Simulation summary

compound  symmetry  system  theory  volume per atom [Å3/atom]  measured
Ti2SiC  P63/mmc  -  r2SCAN  12.9  -
Sr2FeRuO6  P21/c  -  r2SCAN+U  12.1  -
manganese tungsten oxide Mn2WO7  P2_1/c, No. 14  -  r2SCAN+U+rVV10  10.0  -
La2Sn2Te  Amm2  -  r2SCAN  32.1  -
Pb2ZrO5  P21/c  -  r2SCAN+rVV10  14.3  -
F2 N1 Nb1  P2_1/c, No. 14  -  r2SCAN+rVV10  12.6  -
Y4Zn3In  R-3m  -  r2SCAN  23.7  -
NiVF4  P2/c  -  r2SCAN+U  11.6  -
Ge1 Li2 Mn4 N2 Sb1  P4/mmm, No. 123  -  r2SCAN  13.1  -
HfWO4  P21/c  -  r2SCAN  11.7  -
Ag1 Fe1 O4 Se1  Pca2_1, No. 29  -  r2SCAN+U+rVV10  13.4  -
Al3 B6 Be1 H3 O16  R3m, No. 160  -  r2SCAN  7.0  -
copper platinum silicide Cu2PtSi  Cmcm, No. 63  -  r2SCAN  12.7  -
NiTi2NbN5  R3m  -  r2SCAN  10.6  -
Mn7 O16 Si1  Immm, No. 71  -  r2SCAN+U  9.1  -
AlN (aluminium nitride)  Fm-3m, No. 225  -  PBEsol  8.3  AlN (P63mc): volume = 10.43 Å³/atom (diffraction)
Nb5N4  P31m  -  r2SCAN  11.6  -
B1 Co1 O6 W1  P2_12_12_1, No. 19  -  r2SCAN+U  11.3  -
P2 Se6 Y2  P-1, No. 2  no spin  r2SCAN+rVV10  25.4  -
F7 Ge1 In1  Pnma, No. 62  no spin  r2SCAN+U+rVV10  13.2  -
LaAu2InO4  P-3  -  r2SCAN  16.1  -
F1 Rb3 S2  R-3c, No. 167  -  r2SCAN+rVV10  28.4  -
Sr2Ge3  C2/m  -  r2SCAN  28.7  -
yttrium chromium molybdenum nitride YCrMoN4  Imm2, No. 44  -  r2SCAN  11.6  -